Computed values

When NaNbO3 (Pbcm) is measured, the smallest direct gap is 4.45 eV (295 K, spectroscopic ellipsometry). At the r²SCAN0 level, antiferroelectric orthorhombic NaNbO3 (Pbcm, orthorhombic) shows a calculated smallest valence-to-conduction band separation at the same k-point of 5.03 eV. According to HSE06+D3, Ba(N3)2 (P2_1/m, monoclinic) has a calculated smallest valence-to-conduction band separation at the same k-point of 5.12 eV. According to HSEsol, smithsonite (ZnCO3) (R-3c, rhombohedral) has a calculated smallest valence-to-conduction band separation at the same k-point of 6.84 eV. When CuB2O4 (I-42d) is measured, the band gap is 4.0 eV (tetragonal, single crystal, optical absorption). At the PBE0 level, CuB2O4 (I-42d) shows a calculated smallest valence-to-conduction band separation at the same k-point of 4.58 eV. According to PBE0, K2CuNbS4 (Fddd, orthorhombic) (structure from r2SCAN with the rVV10 vdW correction) has a calculated smallest valence-to-conduction band separation at the same k-point of 3.93 eV. Experimentally, OsSi (P213) has a band gap of 0.34 eV (direct). At the PBE0 level, FeSi-type OsSi (P213) (on the r2SCAN structure) shows a calculated smallest valence-to-conduction band separation at the same k-point of 1.87 eV. At the r²SCANh level, MnGeO3 (Pbca) shows a calculated smallest valence-to-conduction band separation at the same k-point of 2.37 eV. At the HSEsol level, SrHI3O9 (P2_1/c, monoclinic) shows a calculated smallest valence-to-conduction band separation at the same k-point of 4.62 eV. At the DFT-LDA level, Cs2ZnGe3S8 (P2_1/c, monoclinic) shows a calculated smallest valence-to-conduction band separation at the same k-point of 1.87 eV. Experimentally, SrCl2 (Fm-3m) has a band gap of 7.5 eV (Cl K and L2). According to HSE06 hybrid DFT, cubic SrCl2 has a calculated smallest valence-to-conduction band separation at the same k-point of 6.83 eV. Experiment gives TlHgCl3 (Pnma) a band gap of 2.74 eV (single crystal, 292 K, optical absorption edge). At the PBE0 level, TlHgCl3 (Pnma, orthorhombic) shows a calculated smallest valence-to-conduction band separation at the same k-point of 4.82 eV. Measurements on Tl2S (R3) find a band gap of 1.12 eV (anti-CdI2-type superstructure, optical absorption). According to DD-RSH-CAM with spin-orbit coupling, carlinite (Tl2S) (structure from r2SCAN with the rVV10 vdW correction) has a calculated smallest valence-to-conduction band separation at the same k-point of 1.31 eV. According to r²SCANh, gamma-LiAlO2 has a calculated smallest valence-to-conduction band separation at the same k-point of 6.42 eV. Experiment gives MgCr2O4 (Fd-3m) a band gap of 3.1 eV (nanostructure). According to rVV10, CaTi2O4-type MgCr2O4 has a calculated smallest valence-to-conduction band separation at the same k-point of 1.37 eV. As measured, CsTbCdSe3 (Cmcm) has a band gap of 2.6 eV (single crystal, (001) face). At the DFT (PBE) level, CsTbCdSe3 (Cmcm, orthorhombic) (remark: 4f levels left out) shows a calculated smallest valence-to-conduction band separation at the same k-point of 2.06 eV. At the vdW-DF3-opt2 level, CsLaP4O12 (P2_1, monoclinic) shows a calculated smallest valence-to-conduction band separation at the same k-point of 5.09 eV.